Simulation summary

PBEsol gives CaNi2P2 [No. 139] a formation energy per atom of -0.9 eV atom⁻¹.
PBEsol predicts that rock-salt titanium(IV) carbide (ε_biax = +1.6% in the (001) plane) has a cell volume per atom of 10 A^3/atom. When unstrained TiC (Fm-3m) is measured, the volume is 10.13 Å³/atom (diffraction).